Measurements on WTe2 (1T' monolayer, Pmn21) find a band gap of 0.06 eV (monolayer, film, doped, ARPES). At the HSE06 level, 2H-WTe2 [P63/mmc] shows a calculated bandgap of 1.24 eV.
At the r2SCAN level, ScB [R-3m] shows a mass density of 3.36 g/cc, a formation energy with respect to competing phases of 25 meV per atom, an E$_{coh}$ of 5.76 eV/atom and a DOS at E$_F$ of 0.50 per eV per atom.
According to r2SCAN, of the electrons alone, at long wavelengths, K2PdP2 [Cmcm] has an optical anisotropy Δn of 0.906 and an index of refraction (n) of 2.620.
According to PBEsol, ThRu$_2$SiC [Cmcm] has a PBEsol (∂P/∂T)_V at 300 K of 3.56 MPa/K and an abs((∂p/∂T)_V) (PBEsol, 300 K) of 3.56 MPa/K.
At the r2SCAN+rVV10 with independent particles and HSE06's gap, where absorption reaches 1 per μm level, Li2AuAlAs2 [Ibam] (gap: HSE06, wavelength: 589, thickness: 500) shows a threshold energy hν for an absorption coefficient of 1 per micron of 0.92 eV.
At the HSE06 with spin-orbit coupling level, HfSeS$_2$ [Pm] shows an E$_g$,dir − E$_g$ (HSE06+SOC) of 0.35 eV and an E$_g$(HSE06) − E$_g$(HSE06+SOC) of 0.05 eV.
According to HSE06, NaGeBr$_3$ [R$\bar{3}$] has a calculated bandgap of 3.97 eV.
According to HSE06, KAlW2O8 [P-3m1] has a calculated min. direct gap of 6.30 eV.
At the the Bethe-Salpeter equation (on r2SCAN's bands) level, InPS4 [I-4] shows a lowest singlet exciton binding energy from the Bethe–Salpeter equation of 0.275 eV, an E(first bright exciton) − E(S$_1$) of 39 meV, a total oscillator strength f$_{tot}$ of the first bright exciton of 0.93 per nm³ and a lowest bright exciton oscillator strength for optimally polarised light of 2.8 per nm³.
At the PBEsol, Reuss's bound at 300 K level, ordered Sr$_{0.5}$Ca$_{0.5}$Tl$_3$ [P4/mmm] shows a PBEsol-calculated K$_{Reuss}$ at 300 K of 32.2 GPa.
According to r2SCAN, Nb2C [P-3m1] has a total solar absorptance of a smooth, flat surface of 45 %, a −Re(ε)/Im(ε) at a wavelength of 633 nm of 0.00, a reflectance at 633 nm of 54 %, a reflectivity difference ΔR between polarisations at λ = 633 nm of 6 points and a second-highest principal plasma energy divided by the highest of 0.93.
At the r2SCAN level, KLiF2 [Pnma] shows a formation energy of -3.00 eV/atom.
Measurements on ThTe3 (P21/m) find a density of 7.44 g/cm³ (monoclinic, X-ray). At the r2SCAN+rVV10 level, ThTe$_3$ [P2$_1$/m] shows a mass density of 7.15 g/cc, a formation energy with respect to competing phases of -24 meV per atom and an E$_{coh}$ of 4.63 eV/atom.
According to r2SCAN, from the optical spectrum, CaHgIn$_6$ [Fm$\bar{3}$m] has a Drude plasma frequency of 7.08 eV.
In experiments on Li2CN2 (I4/mmm), the density is 1.51 g/cm³ (tetragonal). According to r2SCAN+D4, Li$_2$CN$_2$ [I4/mmm] has a mass density of 1.55 g/cc and a formation energy with respect to competing phases of -363 meV per atom.
At the Boltzmann equation in PET-MAD (on a structure that the potential relaxed and DFT didn't) level, YBiOSe$_2$ [P4/nmm] (temperature: 300) shows an isotropic average of the lattice thermal conductivity κ$_l$ at 300 K from MLP-based BTE calculations of 3.00 W m-1 K-1, a highest principal lattice thermal conductivity at 300 K from the Peierls–Boltzmann equation with a machine-learned force field of 4.30 W m-1 K-1, a lattice thermal conductivity along the least conductive direction at 300 K (BTE, machine-learned potential) of 0.40 W m-1 K-1, a κ$_L$,max/κ$_L$,min at 300 K (MLIP, BTE) of 10.04, a κ$_L$,avg (300 K, isotopically pure, BTE, MLIP) of 3.00 W m-1 K-1 and a MLIP-BTE average phonon linewidth normalized by frequency at 300 K of 2.7 %.